Simulation summary

## beta-Si3N4 (space group P63/m), +2.25% shear strain between [0001] and [11-20]
r2SCAN results
remark: without LO-TO splitting
maximum zone-center phonon frequency (no LO-TO splitting): 1069 1/cm
expt.: unstrained Si3N4 (P63/m): highest zone-centre phonon 1047 cm⁻¹ (Raman)

## In₅PtZr (space group P4/mmm, tetragonal)
PBEsol results
remark: without LO-TO splitting
maximum zone-center phonon frequency (no LO-TO splitting): 179 1/cm

## Cl₆Ge₂Pb (space group C2/m, monoclinic)
r2SCAN results
remark: without LO-TO splitting
maximum zone-center phonon frequency (no LO-TO splitting): 317 1/cm

## Li₃Se₄V (space group P-43m, cubic)
PBEsol results
remark: without LO-TO splitting
maximum zone-center phonon frequency (no LO-TO splitting): 435 1/cm

## LaMn₃Ti₂ (space group P4/mmm, tetragonal)
r2SCAN results
remark: doubtful; without LO-TO splitting
maximum zone-center phonon frequency (no LO-TO splitting): 227 1/cm

## Ga₂Sc (space group P6/mmm, hexagonal)
PET-MAD-S 1.6 (machine-learned potential) results
remark: without LO-TO splitting
maximum zone-center phonon frequency (no LO-TO splitting): 260 1/cm

## AgCsPo (space group P4/nmm, tetragonal), (001) plane strained biaxially by +2%
CAM-B3LYP+SOC results
remark: without LO-TO splitting
maximum zone-center phonon frequency (no LO-TO splitting): 79 1/cm

## MoO₆TiV₂ (space group R3, rhombohedral), (11-20) plane strained biaxially by -2.4%
PET-OMat-S (machine-learned potential) results
remark: without LO-TO splitting
maximum zone-center phonon frequency (no LO-TO splitting): 641 1/cm

## BrIPb (space group R-3m, rhombohedral), pressurized to 1 GPa
LDA results
remark: without LO-TO splitting
maximum zone-center phonon frequency (no LO-TO splitting): 144 1/cm

## CsHSn (space group Ama2, orthorhombic), strained +2.25% in shear between [010] and [100]
LDA results
remark: without LO-TO splitting
maximum zone-center phonon frequency (no LO-TO splitting): 1517 1/cm

## S (space group Cmme), at 0.5 GPa
HSE06+D3 results
remark: without LO-TO splitting
maximum zone-center phonon frequency (no LO-TO splitting): 776 1/cm
expt.: S (orthorhombic S8, Fddd) at ambient pressure: highest zone-centre phonon 470 cm⁻¹ (powder, Raman)

## Ti2PtS2Se4 (space group P3m1)
rVV10 results
remark: without LO-TO splitting
maximum zone-center phonon frequency (no LO-TO splitting): 317 1/cm

## CuHg2InSe4 (space group I-42m)
PBEsol results
remark: without LO-TO splitting
maximum zone-center phonon frequency (no LO-TO splitting): 198 1/cm

## BaPdTe (space group P-6m2)
PET-MAD-S 1.6 (machine-learned potential) results
remark: without LO-TO splitting
maximum zone-center phonon frequency (no LO-TO splitting): 159 1/cm

## MgB2SiN4 (space group I-42m)
MACE-MPA-0 (machine-learned potential) results
remark: without LO-TO splitting
maximum zone-center phonon frequency (no LO-TO splitting): 908 1/cm

## ε-InSe (space group P-6m2), +3.38% shear strain between [1-100] and [0001]
vdW-DF2 results
remark: without LO-TO splitting
maximum zone-center phonon frequency (no LO-TO splitting): 196 1/cm
expt.: unstrained InSe (P-6m2): highest zone-centre phonon 226 cm⁻¹ (Raman scattering)

## F₂Fe₂OPb₂S₂ (space group I4/mmm, tetragonal), pressurized to 6 GPa
PET-OMat-S (machine-learned potential) results
remark: without LO-TO splitting
maximum zone-center phonon frequency (no LO-TO splitting): 576 1/cm

## Ge₃RuY (space group I4mm, tetragonal)
HSE06 results
remark: without LO-TO splitting
maximum zone-center phonon frequency (no LO-TO splitting): 309 1/cm

## Al₂As₂InP (space group I-4m2, tetragonal), pressurized to 1 GPa
PBEsol results
remark: without LO-TO splitting
maximum zone-center phonon frequency (no LO-TO splitting): 402 1/cm

## ScInAlN3 (space group P3m1)
PET-OMat-S (machine-learned potential) results
remark: without LO-TO splitting
maximum zone-center phonon frequency (no LO-TO splitting): 644 1/cm

## Pb₃STe₂ (space group Imm2, orthorhombic), same cell size and shape as Hg₃STe₂
r2SCAN results
remark: doubtful: the cells may differ in a second way, such as a distortion that only some of them made, so their differences needn't come from the stated change; without LO-TO splitting
maximum zone-center phonon frequency (no LO-TO splitting): 240 1/cm

## Cr₄NbTi (space group F-43m, cubic)
PBEsol results
remark: without LO-TO splitting
maximum zone-center phonon frequency (no LO-TO splitting): 427 1/cm

## chalcopyrite CuInS₂, (100) plane strained biaxially by -2%
r2SCAN results
remark: without LO-TO splitting
maximum zone-center phonon frequency (no LO-TO splitting): 325 1/cm
expt.: unstrained CuInS2 (I-42d): highest zone-centre phonon 328 cm⁻¹ (infrared spectroscopy)

## alpha-AgAlO₂, strained +4.5% in shear between [0001] and [11-20]
PBEsol results
remark: without LO-TO splitting
maximum zone-center phonon frequency (no LO-TO splitting): 692 1/cm
expt.: unstrained AgAlO2 (3-layer polytype, R-3m): highest zone-centre phonon 711 cm⁻¹ (powder, Raman)

## Cd₃HgS₂Se₂ (space group R3m, rhombohedral), +3% biaxial strain in (10-10), no Poisson relaxation
PET-MAD-S 1.6 (machine-learned potential) results
remark: without LO-TO splitting
maximum zone-center phonon frequency (no LO-TO splitting): 259 1/cm

## Cl₄Na₂Yb (space group I4/mmm, tetragonal)
PET-OMat-S (machine-learned potential) results
remark: without LO-TO splitting
maximum zone-center phonon frequency (no LO-TO splitting): 252 1/cm

## F₆InZn (space group R-3, rhombohedral), strained +5.4% in shear between [0001] and [1-100]
PBEsol results
remark: without LO-TO splitting
maximum zone-center phonon frequency (no LO-TO splitting): 537 1/cm

## Ca₂F₂S (space group P-3m1, trigonal), strained +3% in shear between [0001] and [1-100]
HSEsol results
remark: without LO-TO splitting
maximum zone-center phonon frequency (no LO-TO splitting): 338 1/cm

## Cd₅S₃SeTe₂Zn (space group Cm, monoclinic)
Stillinger-Weber (force field) results
remark: without LO-TO splitting
maximum zone-center phonon frequency (no LO-TO splitting): 404 1/cm

## AgCu₄Rh (space group F-43m, cubic)
PET-MAD-S 1.6 (machine-learned potential) results
remark: without LO-TO splitting
maximum zone-center phonon frequency (no LO-TO splitting): 376 1/cm

## GeMn₂Pt (space group P4/mmm, tetragonal), -1.2% axial strain in the [100] direction
SevenNet-0 (machine-learned potential) results
remark: without LO-TO splitting
maximum zone-center phonon frequency (no LO-TO splitting): 191 1/cm

## lonsdaleite Ge, (11-20) plane strained biaxially by +1.2%
vdW-DF3-opt2 results
remark: without LO-TO splitting
maximum zone-center phonon frequency (no LO-TO splitting): 273 1/cm
expt.: unstrained Ge (4-layer polytype, P63/mmc): highest zone-centre phonon 299 cm⁻¹ (powder, Raman)